DFT results

1. Nb2NiAs (P21/m, monoclinic): DFT-PBEsol formation energy -0.53 eV per atom
2. Ir4NiPd4 (Imm2, orthorhombic): HSEsol density of states within about 0.4 eV of the Fermi level 0.900 states/eV per atom, energy of mixing from Ir4Ni5 and Ir4Pd5 in the I4/mmm structure 15.88 meV/atom
3. Ba3Be3As2PH3 (R3, rhombohedral): DFT-PBEsol shear modulus (Hill average) 45.64 GPa, Young's modulus (Hill average) 109.3 GPa, highest zone-centre vibration of the computed cell 1469 cm⁻¹, energy of mixing from BaBePH and BaBeAsH in the P3m1 structure -0.135 meV/atom, Poisson's ratio (Hill average) 0.198, longitudinal speed of sound in a polycrystal 4.967 km/s
4. Al2Si2O7 (C2/m), (010) surface, 8.1 Å film: WC ionization energy 7.53 eV
5. RaGa2Br6 (R3, rhombohedral): r²SCAN+D3(BJ) lattice constant a 7.189 Å, lattice constant c 22.30 Å, density 4.217 g/cm³, mean distance to the nearest neighbour 2.499 Å, mean spacing of the layers 7.433 Å
6. RbFeS2 (001) (C2/c, monoclinic), 4.8 Å thick layer: DFT (LDA) work function 4.69 eV
7. W3Mo4 (I4/mmm, tetragonal), neutral vacancy on the W sublattice (next to 4 Mo and 4 W), 35-atom supercell, W-rich conditions: SCAN+rVV10 (remark: doubtful: it includes the strain energy of another functional's geometry) formation energy 3.57 eV
8. ordered Cd0.8Zn0.2Te (100) (I-4, tetragonal), 15.2 Å thick layer: DFT (LDA) calculated band gap 0.80 eV; vs experiment: bulk Cd0.8Zn0.2Te (alloy, F-43m): band gap 1.57 eV (300 K, optical transmission cut-on)
9. Sc3CoGa3Sn2 (P-62m), (10-10) surface, 18.0 Å film: DFT (r2SCAN) surface energy 0.87 J/m²
10. PtPd3In4 (R3, rhombohedral), neutral native Pd interstitial, 32-atom simulation cell: r²SCAN+SOC density of states within about 0.4 eV of the Fermi level 0.286 states/eV per atom
11. ZnCd4SeS4 (P1, triclinic): DFT (r2SCAN) median energy of the optical transitions 6.065 eV, energy of mixing from ZnCd4Se5 and ZnCd4S5 in the I-4 structure 2.360 meV/atom
12. BaSnS3 (C2/m, monoclinic): WC (remark: doubtful: it includes the strain energy of another functional's geometry) formation energy -1.10 eV per atom
13. K2SiAs2 (Ibam, orthorhombic): MACE-MPA-0+D3(BJ) (machine-learned potential) shear modulus (Hill average) 8.72 GPa, Young's modulus (Hill average) 24.05 GPa, Poisson's ratio (Hill average) 0.379, longitudinal speed of sound in a polycrystal 3.876 km/s, transverse speed of sound in a polycrystal 1.711 km/s, elastic Debye temperature 188.1 K
14. Sc2ZnO4 spinel, In replacing Sc, on 1 of 8 sublattice sites: vdW-DF2 calculated widest gap near the Fermi level 3.187 eV, calculated gap between filled and empty levels 3.187 eV
15. Cr3Rh4 (C2/m), (100) surface, 8.2 Å film: MACE-MPA-0 (machine-learned potential) surface energy 2.43 J/m²
16. Y2Pd2In (P4/mbm, tetragonal), Li replacing Pd, on 1 of 12 sublattice sites: optPBE-vdW substitution energy 1.69 eV
17. ordered Sb2S0.5Te2.5, sheet: DFT (LDA) ionization energy 5.08 eV
18. Cd2HgS3 (Cmc21, orthorhombic): DFT (r2SCAN) calculated smallest direct gap 0.992 eV
19. Cs5Hg19 (I4/m, tetragonal), Al replacing Hg (4-fold site), on 1 of 19 sublattice sites: hybrid DFT (HSE06) density of states within about 0.4 eV of the Fermi level 0.389 states/eV per atom
20. Sr2Pt4NiGe3 (P-4m2, tetragonal), neutral native Sr interstitial, 30-atom simulation cell: vdW-DF density of states within about 0.4 eV of the Fermi level 0.498 states/eV per atom
21. Sc2In3AlN6 (Pmm2, orthorhombic), neutral vacancy on the Sc sublattice (site 2 of 2), 48-atom simulation cell: DD-r²SCANH (remark: doubtful: the moment doesn't fit the electron count, so bands are partly filled on this k-mesh) calculated widest gap near the Fermi level 1.163 eV, calculated gap between filled and empty levels 0.000 eV, net spin moment of the cell 1.25 μB, largest spin moment on one atom 0.442 μB
22. MnAlTe4 (P2/m, monoclinic): r²SCAN+rVV10 lattice constant a 6.031 Å, lattice constant b 3.904 Å, lattice constant c 6.860 Å, density 6.090 g/cm³, mean distance to the nearest neighbour 2.719 Å, β of the conventional cell 90.53 °
23. Hf2Ge (I4/mcm, tetragonal), Pd replacing Hf, on 1 of 16 sublattice sites: DFT (r2SCAN) density of states within about 0.4 eV of the Fermi level 0.516 states/eV per atom
24. FeCo4Ni8 (C2/m): hybrid DFT (HSE06) density of states within about 0.4 eV of the Fermi level 0.367 states/eV per atom, spin polarisation near the Fermi level -42.99 %, largest spin moment on one atom 3.332 μB